DFT results

crystal & space group & system & experimental value & functional & remark & result \\
\hline
HfTi₂(213̄1) slab & P6/mmm & - & - & r2SCAN meta-GGA & - & work function 3.43 eV \\
NbPd₂Te₃(101̄) slab & P2₁/m & - & - & r2SCAN+rVV10 & - & surface energy σ 0.22 J/m2 \\
FeIr₈(301) slab & I4/mmm & - & - & r2SCAN meta-GGA & - & E_ads(H) from r2SCAN -0.60 eV; E_ads(O) from r2SCAN 0.29 eV; r2SCAN adsorption energy of H relative to that of O -0.89 eV \\
Cu₁₆Zn₇MnSn₈S₃₂ & I4̄ & - & - & r2SCAN meta-GGA & the magnetic order is undecided & maximum local magnetic moment 4.12 μB; μ_0M 0.05 T; lowest energy among non-FM spin configurations, referenced to FM 0.0 meV per magnetic atom \\
Rb₂GeS₃(111̄) slab & C2/m & - & - & r2SCAN+rVV10 & about 0.7 eV more on a face of like energy & semi-local DFT electron affinity (EA) 2.15 eV; ionization potential (semilocal DFT) 4.81 eV \\
Mg₃WN₄ & Pmn2₁ & - & - & r2SCAN meta-GGA & - & static dielectric constant for point-charge screening 8.8 \\
FeCo₄Al(101) slab & C2/m & - & - & r2SCAN meta-GGA & - & work function 4.79 eV \\
CaCdSiSe₄(110) slab & Ama2 & - & - & band alignment in G0W0 (on r2SCAN's bands) & - & quasiparticle ionisation energy (IE) from G_0W_0 6.93 eV; electron affinity χ at the G_0W_0 level 3.59 eV; G0W0 driving force for photocatalytic hydrogen evolution at pH 7 0.44 eV; O₂/H₂O redox energy at pH 7 relative to the G0W0 quasiparticle VBM 1.68 eV; limiting driving force for water splitting at pH 7 on the most stable surface (G0W0) 0.44 eV \\
BiMg₂O₄ & C2/m & - & - & r2SCAN meta-GGA & - & shear modulus of elasticity 56 GPa; elastic modulus 146 GPa \\
Y5Pt2O12 & C2/m & - & - & r2SCAN meta-GGA & - & calculated VBM–CBM gap 0.00 eV \\
Sr₂Rh₃Sn & R3̄m & - & - & r2SCAN meta-GGA & - & minimum anti-site pair energy 0.89 eV \\
BaAlSiH & P3m1 & - & - & r2SCAN meta-GGA & - & enthalpy of formation -0.55 eV/atom \\
GaAl3N4 & Pm & - & Al0.75Ga0.25N (alloy, wurtzite, P63mc): band gap = 5.25 eV (film, 300 K, deep-UV photoluminescence) & DD-RSH-CAM with spin-orbit coupling & - & calculated VBM–CBM gap 5.69 eV \\
ZnZr₈N₄ & I4/m & - & - & DFT (PBEsol) & - & K_0 147 GPa \\
Ca₂PtO₄ & Pbam & - & - & r2SCAN meta-GGA & - & total magnetic moment per atom 0.00 μB/atom \\
Gd₇BiNi₈O₁₆ & C2/m & - & - & HSE06 hybrid DFT & the magnetic order is undecided & total magnetic moment per atom 0.22 μB/atom \\
SrTm₂O₄ & Pnma & - & - & r2SCAN meta-GGA & - & ρ_calc 8.31 g/cm3; energy above the convex hull of competing phases -20 meV/atom \\
LaAu3Si2 & Cmcm & - & - & r2SCAN+rVV10 & - & volume per atom 19.1 Å³ per atom \\
ordered MgSe₀.₅S₀.₅(201) slab & P4̄m2 & - & - & r2SCAN meta-GGA & - & surface energy σ 0.77 J/m2 \\
Zr₂AuZn₁₆(011̄2) slab & R3m & - & - & r2SCAN meta-GGA & - & surface energy σ 1.31 J/m2 \\
Hf₃Ge & P4₂/n & - & - & r2SCAN meta-GGA & - & total magnetic moment per atom 0.00 μB/atom \\
YPd3S4 & Pm-3n & (221) surface & - & r2SCAN+rVV10 & - & surface energy σ 1.03 J/m2 \\
NaCuS2 & Pnnm & - & - & r2SCAN+rVV10 & - & K_0 40 GPa \\
AuTi₅N₄ & P6₃/mmc & - & - & r2SCAN meta-GGA & - & ρ_calc 7.42 g/cm3; energy above the convex hull of competing phases 28 meV/atom; crystal binding energy relative to isolated atoms 6.25 eV/atom; DOS(E_F) 0.65 per eV per atom \\